crystal; space group; system; theory; remark; result; experiment
Ca2NiN2; I4/mmm; +2.4% shear strain between [001] and [110]; mBJ; -; largest atomic spin magnetic moment 1.218 μB; -
DyCuOSe; P4/nmm; -; r²SCAN; -; largest atomic spin magnetic moment 4.797 μB; -
tetragonal Ti2Cu3; I4/mmm, #139; +0.5% (001) biaxial strain; HISS; doubtful: the k-mesh, or the interpolation on it, may be too coarse; largest atomic spin magnetic moment 0.797 μB; -
orthorhombic Nb2RuIrO8; Imm2, #44; +1.5% (001) biaxial strain; r2SCAN+SOC; -; "largest atomic spin magnetic moment 0.718 μB; max. abs. orbital moment on a single atom 0.040 μB"; -
rhombohedral Y6IrO12; R-3, #148; [0001] axis strained by +4.5%, remaining dimensions unchanged; optPBE-vdW; -; largest atomic spin magnetic moment 1.574 μB; -
Ba2LaRuO6; R-3; +2% uniaxial strain along [0001]; HSE06; -; "largest atomic spin magnetic moment 2.197 μB; ΔE vs. the undeformed cell 1.704 meV/atom; uniaxial stress σ (positive in tension) 1.776 GPa"; unstrained Ba2LaRuO6 (P-1): ordered moment = 1.96 μB (powder, for Ru, neutron diffraction)
BaMnOsO6; P312; -4.5% biaxial strain in the (0001) plane, other dimensions held; HSE06; doubtful; largest atomic spin magnetic moment 2.474 μB; -
orthorhombic BaCu3O4; Cmmm, #65; -0.75% axial strain in the [100] direction; HSE06; doubtful; largest atomic spin magnetic moment 0.647 μB; -
monoclinic Ba2IrO4; P2/m, #10; -; HSE06; -; largest atomic spin magnetic moment 0.528 μB; Ba2IrO4 (I4/mmm): ordered moment = 0.34 μB (for Ir, muon spin rotation)
Rb4IrO4; C2/m; -; LDA; -; largest atomic spin magnetic moment 1.545 μB; -
tetragonal Eu2Zn7Al; P-4m2, #115; -; PBEsol; -; largest atomic spin magnetic moment 6.728 μB; -
trigonal VTi3S4Te4; P3m1, #156; with the lattice vectors of VSn3S4Te4; rVV10; -; largest atomic spin magnetic moment 1.420 μB; -
RuTaO4; P2/c; -; MN15-L; -; largest atomic spin magnetic moment 0.903 μB; -
ScMnAsO; P4/nmm; spins up-down-up-down; HSE06; -; largest atomic spin magnetic moment 3.891 μB; -
Ag3ReF7; Cm; -; TM; -; largest atomic spin magnetic moment 2.429 μB; -
orthorhombic Ba4NiSbO8; Cmmm, #65; -; TASK; -; largest atomic spin magnetic moment 1.013 μB; -
tetragonal CoPt2Pd; P4/mmm, #123; up-down-up-down spin configuration; WC; -; largest atomic spin magnetic moment 1.811 μB; -
inverse Heusler Mn2CoAl; -; -; PBEsol+SOC; doubtful; "largest atomic spin magnetic moment 2.424 μB; max. abs. orbital moment on a single atom 0.035 μB"; -
rhombohedral NaGdSe2; R-3m, #166; -; r²SCAN; -; largest atomic spin magnetic moment 6.773 μB; -
rhombohedral Sc2MnTiO6; R3, #146; -; LDA; -; largest atomic spin magnetic moment 4.285 μB; -
tetragonal TiVO4; I41md, #109; [100] axis strained by +2%, remaining dimensions unchanged; HSE06; -; largest atomic spin magnetic moment 1.022 μB; -
tetragonal Mg7MnO8; P4/mmm, #123; [110] axis strained by +1%, remaining dimensions unchanged; HSE06; -; "largest atomic spin magnetic moment 4.550 μB; median of the energy distribution of optical transitions 14.43 eV"; -
orthorhombic La4MnPdN4; Cmmm, #65; -; HSE06; -; largest atomic spin magnetic moment 3.861 μB; -
rhombohedral CaFe3O4; R-3c, #167; -; r²SCAN; -; largest atomic spin magnetic moment 3.610 μB; -